Simulation summary

1. xenotime yttrium orthophosphate in I4_1/amd, #141: HSE06 calculated band gap Eg 7.8 eV; vs expt.: optical gap = 8.55 eV (powder, 7 K, exciton peak in VUV luminescence excitation spectrum)